DFT results

crystal	space group	system	theory	average volume per atom [Å³ per atom]	experiment
KIn₄	I4/mmm	-	r²SCAN	29.9	-
RuIn₃	P4₂/mnm	-	r²SCAN	22.5	-
rock-salt GeSe	Fm-3m	-	r²SCAN	22.2	GeSe (Pnma): volume = 22.57 Å³/atom (diffraction)
Sr₆Y₂Ga₄O₁₅	P2/c	-	r²SCAN	14.9	-
silver hexafluorotantalate	P4₂/mcm	-	r²SCAN+rVV10	14.3	volume = 14.98 Å³/atom (diffraction)
Zr₆CoBi₂	P6̄2m	-	r²SCAN	22.1	-
MnAlGe	Fdd2	-	r²SCAN	13.9	MnAlGe (P4/nmm): volume = 15.15 Å³/atom (diffraction)
TaIrBe	Pnma	-	r²SCAN	13.3	-
Be₂Si₂As₃P	C2	-	r²SCAN	18.4	-
BiInS₂	P2₁/m	-	HSE06	26.5	-
Ca₂MgO₃	P3̄m1	-	r²SCAN	12.2	-
Heusler Co₂MnSi	Fm3̄m	-	r²SCAN	10.9	volume = 11.09 Å³/atom (diffraction)
Dy₄Mg₃Co₂	P2/m	NM calculation	r²SCAN	23.5	-
Co₂GeSi	P2₁	-	r²SCAN	11.2	-
Ti₂VC₃	Immm	-	r²SCAN	9.7	-
Sc₂Fe₃Ga₄	Cmc2₁	-	r²SCAN	15.5	-
CaSbO₂I	Cmcm	-	r²SCANh	20.5	-
Sc₂TeS₂	Fddd	-	r²SCAN	24.4	-
BaCdPF	P4/nmm	-	r²SCAN	22.5	-
rock-salt PbTe	Fm-3m	-	rev-vdW-DF2	34.6	volume = 33.61 Å³/atom (298 K, diffraction)
Ge₂Se₃	R3̄m	-	vdW-DF-cx	21.7	-
SrZnGe₂	Cmcm	-	r²SCAN	22.1	-
silver dimolybdate	P1̄	-	r²SCAN+U	13.3	volume = 13.36 Å³/atom (diffraction)
BaRh2Ge2	I4/mmm	-	revTPSS	20.6	-
TiCoRuGa	F-43m	-	r²SCAN	13.0	-
BaCu₆As₂	P4/mmm	-	optB86b-vdW	16.8	-
Sc₃Fe₂Si₃	Cmcm	-	r²SCAN	16.0	-
NaCuSe₂	Cccm	-	r²SCAN	20.5	-
Sn₄S₅	I4/m	-	r²SCAN	24.5	-
CrVO₃	R3c	-	r²SCAN+U	9.9	-
La₃AlO₆	Cmc2₁	-	r²SCAN	15.6	-
A15 V₃Ge	-	-	r²SCAN	13.3	volume = 13.48 Å³/atom (diffraction)